Computed values

When Sb2S3 (space group C2/m, No. 12) is calculated with PBE+D3(BJ), the volume is 23.7 Å^3/atom. As measured, Sb2S3 (Pnma) has a volume of 24.22 Å³/atom (128 K, diffraction).
When Cd2Zn2Sn3GeO12 (space group R3, No. 146) is calculated with MACE-MPA-0 (machine-learned potential), the volume is 12.3 Å^3/atom.